Calculated properties

compound & symmetry & system & lab value & method & remark & result \\
\hline
(101) C16 Zr2Rh surface & - & 6.3 Å slab & - & r2SCAN meta-GGA & - & electronic DOS in a window of about ±0.2 eV centered on the Fermi energy 1.212 states/eV per atom \\
ZnTiO2Cl2 & - & bromine atom occupying a chlorine lattice site (next to 2 Ti) in a sheet, 1 out of 8 & - & HSE03 & - & calculated widest DOS gap near the Fermi level E_F 3.284 eV; calculated energy separation between the highest filled and lowest empty states 3.284 eV \\
(11-20) CsLuS2 surface & R-3m & 4.0 Å slab & - & DFT (PBEsol) & - & E_surf 0.39 J/m² \\
YSc2In2N5 & C2/m & neutral vacancy on the nitrogen sublattice (next to 3 In, 1 Sc and 2 Y), 30-atom cell, chemical potentials of the pure elements & - & DFT (PBEsol) & - & E_f 2.64 eV \\
AgBiTeCl2 & Cmcm & - & - & SevenNet-l3i5+D3(BJ) (machine-learned potential) & - & mean atomic volume 27.8 Å^3/atom \\
ordered Mg0.5Zn0.5Sc2N2F2 & F-43m & - & - & SevenNet-0 (machine-learned potential) & - & formation energy -2.13 eV per atom \\
4Hb-tantalum diselenide & - & - & - & r2SCAN meta-GGA & doubtful: it includes the strain energy of another functional's geometry & formation energy -0.89 eV per atom \\
(100) SnSi2CGe2 surface & Imm2 & 3.6 Å slab & - & DFT (PBEsol) & - & calculated smallest valence-to-conduction band gap at the same k-point 0.792 eV \\
BiSbSe3 & R3m & sheet, 1 layer & - & PBE+D3(BJ) & doubtful & ionization energy 5.60 eV \\
tetragonal strontium titanate & I4/mcm & - & band gap 3.22 eV (perovskite, single crystal, 8 K, photoluminescence) & DFT (PBEsol) & - & calculated E_g 1.87 eV \\
(10-10) ordered KCl0.5Br0.5 surface & R-3m & 5.1 Å slab & - & HSE06@PBE & - & calculated E_g 4.98 eV \\
SnSiO4 & Cmmm & (010) surface, 16.1 Å film & - & revTPSS & doubtful: it includes the strain energy of another functional's geometry & E_surf 1.29 J/m² \\
In3Ga3Sb2As4 & Cm & (010) surface, 19.2 Å film & - & DFT (PBEsol) & - & EA 4.27 eV \\
thallium hexachlorostannate (Tl2SnCl6) & Fm-3m & (111)-oriented surface, 11.9 Å slab & - & HSE06@PBE & - & EA 4.45 eV \\
TaTiZnSi & Fmmm & - & - & DFT (PBEsol) & - & electronic DOS in a window of about ±0.4 eV centered on the Fermi energy 0.559 states/eV per atom \\
HfPtS4 & C2/m & atomically thin sheet, 2-layer & - & r2SCAN+D3(BJ) & - & ionization energy 6.44 eV \\
zinc zirconate (ZnZrO3) & R3c & indium atom occupying a zinc lattice site, 1 out of 8 & - & SevenNet-0+D3(BJ) (machine-learned potential) & - & substitution energy 0.37 eV \\
RuCo2NiSi8 & P4/mmm & gallium atom occupying a cobalt lattice site, 1 out of 4 & - & DFT (PBEsol) & - & substitution energy 2.37 eV \\
ZrTiNbN3 & Imm2 & - & - & r2SCAN meta-GGA & - & electronic DOS in a window of about ±0.4 eV centered on the Fermi energy 0.391 states/eV per atom \\
Ti4NbRuC3N3 & Pm & - & - & WC & - & electronic DOS in a window of about ±0.4 eV centered on the Fermi energy 0.308 states/eV per atom \\
Na2HgO2 & - & (110) film, about 7 Å thick, with Pb for the outermost Hg & - & PBE+D3(BJ) & - & ionization energy 4.30 eV \\
FeCoNi & I4mm & - & - & MEAM (force field) & - & mean atomic volume 11.3 Å^3/atom \\
ilmenite-type lithium niobate & R-3 & lead atom occupying a lithium lattice site, 1 out of 8 & - & DFT-LDA & doubtful: it includes the strain energy of another functional's geometry & substitution energy 4.22 eV \\
ScBiO2S & P-6m2 & neutral vacancy on the oxygen sublattice (4-fold site), simulation box of 30 atoms & - & HSE06 hybrid DFT & - & calculated widest DOS gap near the Fermi level E_F 1.292 eV; calculated energy separation between the highest filled and lowest empty states 1.292 eV \\